Computed values

HfFe6Ga6 [Immm], -1.5% equibiaxial strain in (001) by LDA → volume per atom 12.4 Å³/atom
Au2CuSn3 [Cm] by PET-OMat-S (machine-learned potential) → volume per atom 22.4 Å³/atom
NbMoN2 [P-6m2], 10 GPa by PBEsol → volume per atom 9.9 Å³/atom
Pb8S2Se3Te3 [Pmm2], uniaxial strain ∥ [001]: +2% by PBE → volume per atom 32.5 Å³/atom
P-gold monobromide by LDA → volume per atom 25.4 Å³/atom; vs experiment: volume 28.02 Å³/atom (diffraction)
PbGeP2 [R3m] by MACE-MPA-0+D3(BJ) (machine-learned potential) → volume per atom 26.1 Å³/atom
HfZr [P-6m2] by PBEsol → volume per atom 22.0 Å³/atom
ilmenite-type magnesium metagermanate [R-3] by PET-OMat-S (machine-learned potential) → volume per atom 10.1 Å³/atom; vs experiment: volume 9.67 Å³/atom (diffraction)
Na3AlF6 (trisodium hexafluoroaluminate) [Fm-3m] by PBEsol → volume per atom 12.5 Å³/atom; vs experiment: Na3AlF6 (P21/c): volume 11.74 Å³/atom (diffraction)
Na2PdC2 [P-3m1], -1% biaxial strain in the (0001) plane by PBEsol → volume per atom 17.6 Å³/atom
GeAl2SiO6 [P-6m2], at 3 GPa by PBE → volume per atom 10.5 Å³/atom
CaSrSn2Se6 [P4/mmm] by PBEsol → volume per atom 28.6 Å³/atom
CeAuSn [P63mc] by PBEsol → volume per atom 23.9 Å³/atom; vs experiment: volume 24.89 Å³/atom (diffraction)
FeNi [Pm-3m] by EAM (force field) → volume per atom 10.8 Å³/atom; vs experiment: FeNi (P4/mmm): volume 11.49 Å³/atom (diffraction)
GaAl6P7 [Cm], -1% biaxial strain in the (010) plane by PBEsol → volume per atom 20.2 Å³/atom
InAlN2 [P4/mmm] by r2SCAN+rVV10 → volume per atom 10.7 Å³/atom
La5LuO9 [R3] by PBEsol → volume per atom 15.4 Å³/atom
GaAlAsBi [I212121], +1% equibiaxial strain in (001) by LDA → volume per atom 26.4 Å³/atom
rock-salt PbTe [Fm-3m] by LDA → volume per atom 32.3 Å³/atom; vs experiment: volume 33.60 Å³/atom (diffraction)
Sr2GaSbO6 [I4/m] by PBE → volume per atom 12.7 Å³/atom
PtNi5 [C2/m] by PBE → volume per atom 11.8 Å³/atom
Co16GeP5 [P-1] by PBE → volume per atom 10.8 Å³/atom
SnWN2Se2 [P4mm] by PBE+D3(BJ) → volume per atom 18.0 Å³/atom
Ga6S7 [P21/m] by PBEsol → volume per atom 18.4 Å³/atom
CoNi2 [P-3m1] by MEAM (force field) → volume per atom 11.0 Å³/atom
Ta2Nb4AsP5 [Cm], -1% uniaxial strain along [001] by PET-MAD-S 1.6 (machine-learned potential) → volume per atom 16.1 Å³/atom
Li2CoNiO4 [Imma], initial structure: Imma, form 1 by PBEsol → volume per atom 8.1 Å³/atom
Be (beryllium) [P63/mmc] by RPBE → volume per atom 8.2 Å³/atom; vs experiment: volume 8.11 Å³/atom (diffraction)
ZrNI (zirconium nitride iodide) [R-3m] by rev-vdW-DF2 → volume per atom 21.3 Å³/atom
La2ScIn9 [P-3m1], +3% equibiaxial strain in (0001) by PBEsol → volume per atom 25.7 Å³/atom
ZnCd2F2Br4 [I4/mmm] by r2SCAN → volume per atom 29.9 Å³/atom
rhombohedral antimony, 6 GPa by PBE → volume per atom 28.5 Å³/atom; vs experiment: Sb (R-3m) at ambient pressure: volume 29.96 Å³/atom (4 K, diffraction)